GGA-PBE gives SiTiV (P4/nmm, #129) a density of 4.83 g/cm³, an energy above competing phases of -2 meV/atom, a cohesive energy of 5.75 eV/atom and a states at Fermi level of 0.57 per eV per atom.
r²SCAN predicts that B2CeRu3 (P6/mmm, #191) has an energy of formation of -0.5 eV/atom.
GGA-PBE predicts that full-Heusler Co2FeGe has a magnetoelastic coupling |b| in PBE of 16.30 MJ/m³.
G₀W₀@r2SCAN gives Rb3AgC4 (R-3m) (start: r²SCAN) a least direct gap by G0W0 from r2SCAN of 5.25 eV and an excess of the least direct gap over the band gap by G0W0 from r2SCAN of 0.35 eV.
r²SCAN gives AsF6Li3 (C2/m, #12) a net moment of 0.0 μB/atom.
Measurements on BBe2F2NaO3 (C2) find a volume of 10.66 Å³/atom (diffraction). r²SCAN gives BBe2F2NaO3 (R3, #146) a volume of 8 Å³/atom.
r²SCAN gives PTi2 (P-62m, #189) an energy of formation of -1.2 eV/atom.
r²SCAN predicts that VCrNiGa (F-43m) has a volume of 13 Å³/atom.
In the lab, LiAlSe2 (Pna21) shows a band gap of 3.6 eV (powder, optical band gap). HSE06 gives LiAlSe2 (I-42d) a calculated least direct gap of 4.00 eV, a density of 3.41 g/cm³ and an energy above competing phases of -91 meV/atom.
r²SCAN gives O15Rb4 (P1, #1) (remark: the magnetic order is undecided) a net moment of 0.2 μB/atom.
r2SCAN+rVV10 gives AgCsTe (P6_3/mmc, #194) a density of 5.57 g/cm³ and a cohesive energy of 2.92 eV/atom.
r²SCAN gives ScAg2In (Fm-3m) an energy of formation of -0.3 eV/atom.
HSE06 gives BeSiB2O6 (P1) an energy of formation of -2.6 eV/atom.
r2SCAN+rVV10 predicts that RbTe4Y (P4/nbm, #125) has a density of 5.41 g/cm³, an energy above competing phases of -6 meV/atom and a cohesive energy of 3.64 eV/atom.
vdW-DF-cx gives HNbSe2 (P6_3/mmc, #194) a calculated excess of a free layer's least direct gap over its band gap of 0.39 eV, a depth of a free layer's highest filled level below the vacuum's of 6.14 eV, a step in the vacuum level across a free layer of 0.00 eV, a calculated excess of a free layer's band gap over the crystal's of 0.93 eV and a net moment of a free layer of 0 μB per nm².
GGA-PBE predicts that Au4Mn (I4/m, #87) has a bulk modulus of 132 GPa.